Computed values

C49 ZrSi2
functional: r2SCAN
lattice constant a: 3.688 Å
lattice constant b: 14.86 Å
lattice constant c: 3.666 Å
lab value: a = 3.72, b = 14.76, c = 3.67 Å (diffraction, on the paper's own axes)

ScPdP (P-62m), (10-10) surface, film thickness 5.7 Å
functional: PBEsol
work function: 3.33 eV

MgZn6Se5Te2 (R3m)
functional: r2SCAN
lattice constant a: 4.121 Å
lattice constant c: 71.11 Å

TaMoN2 (P-6m2), (11-20) surface, 4.3 Å film
functional: HSE06
density of states within about 0.2 eV of the Fermi level: 0.282 states/eV per atom

Y8As4PSe3 (R-3m), neutral As vacancy (site 2 of 2), 32-atom cell, from the pure elements
functional: LDA
remark: doubtful: it includes the strain energy of another functional's geometry
defect formation energy: 4.26 eV

MnFeAu4Zn2 (P4/mmm)
functional: PBEsol
density of states within about 0.4 eV of the Fermi level: 0.561 states/eV per atom
spin polarisation near the Fermi level: -48.51 %
largest spin moment on one atom: 3.720 μB
orbital moment of the most magnetic element: -0.015 μB
energy of mixing from MnAu2Zn and FeAu2Zn in the Fm-3m structure: -5.043 meV/atom

Co2FeIn (Immm)
functional: HSE06
density of states within about 0.4 eV of the Fermi level: 0.463 states/eV per atom
spin polarisation near the Fermi level: -50.47 %
largest spin moment on one atom: 3.391 μB

Cu4BiP10 (R3m), neutral oxygen interstitial (O_i), 30-atom cell, chemical potentials of the pure elements
functional: PBEsol
defect formation energy: -1.82 eV

BaPdAg2 (R-3m)
functional: LDA
density of states within about 0.2 eV of the Fermi level: 0.384 states/eV per atom
mean Fermi velocity: 6.458 10⁵ m/s

PtSeTe (P3m1), neutral selenium-on-platinum antisite (Se_Pt) (site 2 of 5), supercell size: 45 atoms
functional: optB88-vdW
density of states within about 0.4 eV of the Fermi level: 0.341 states/eV per atom

RbIBr2 (C2/m)
functional: r2SCAN
mean electron mass: 0.88 m_e

Mg2NF (Fd-3m)
functional: r2SCAN
energy of formation: -1.96 eV/atom

Cd2Zn4S3Se3 (P3m1), neutral zinc-on-selenium antisite (Zn_Se) (site 1 of 3), supercell size: 48 atoms
functional: PBEsol
calculated gap between filled and empty levels: 0.000 eV

Sc6Zr2O (C2/m), (1 0 0) surface, film thickness 11.6 Å
functional: LDA
work function: 3.57 eV

Ca2AgN (Cmcm), (1 1 0) surface, film thickness 10.4 Å
functional: PBEsol
mean distance to the nearest neighbour: 2.395 Å
distance between the film's outermost nuclei: 8.905 Å
shortest distance between two atoms: 2.175 Å

Ti2V8GeSi5 (P1)
functional: r2SCAN
density of states within about 0.4 eV of the Fermi level: 0.751 states/eV per atom